First-principles data

Calculations on orthorhombic Ba4Fe4O11 [Amm2] with r2SCAN+U yield a volume per atom of 14.2 Å^3/atom.
With r2SCAN meta-GGA, we obtain for tetragonal KNbWO6 [P41] a formation energy from the elements of -2.59 eV per atom.
Calculations on monoclinic Tl2IrS2Cl [P21/m] with r2SCAN meta-GGA yield a modulus of elasticity in shear of 10 GPa and an E-modulus of 27 GPa.
Calculations on tetragonal HfVSi [P4/nmm] with GGA-PBE yield a computed Eg of 0.00 eV.
Calculations on LuZr2Pt2 [P42/mnm] with r2SCAN meta-GGA yield a computed Eg of 0.00 eV.
With HSE06 hybrid DFT, we obtain for rhombohedral MnRuO3 [R-3] a total magnetic moment per atom of 0.60 μB per atom.
With r2SCAN meta-GGA, we obtain for monoclinic Na5IO6 [C2/m] a formation energy from the elements of -1.46 eV per atom.
Calculations on orthorhombic Fe2WO6 [Fdd2] with r2SCAN+U yield a volume per atom of 11.5 Å^3/atom. As measured, Fe2WO6 (Pbcn) has a volume of 10.59 Å³/atom (diffraction).
With DFT-LDA, we obtain for GdNiC2 [Amm2] a total magnetic moment per atom of 0.00 μB per atom.
Calculations on orthorhombic Nb3B4 [Immm] with GGA-PBE yield a total magnetic moment per atom of 0.00 μB per atom.
With r2SCAN+D4, we obtain for monoclinic Y3BiS6 [P21/m] a formation energy from the elements of -1.87 eV per atom.
With r2SCAN meta-GGA, we obtain for cubic ScNbTc4 [F-43m] a bulk modulus B of 233 GPa.
Calculations on BaFeO3 [P63mc] with r2SCAN+U yield a formation energy from the elements of -2.19 eV per atom.
With GGA-PBE, we obtain for rhombohedral Sr2CuTaO6 [R-3] a volume per atom of 12.6 Å^3/atom.
Calculations on KLaZr2S6 [C2/m] with r2SCAN meta-GGA yield a modulus of elasticity in shear of 15 GPa and an E-modulus of 37 GPa.
With r2SCAN meta-GGA, we obtain for hexagonal TaPtSi [P-62m] a modulus of elasticity in shear of 114.9 GPa and an E-modulus of 297 GPa.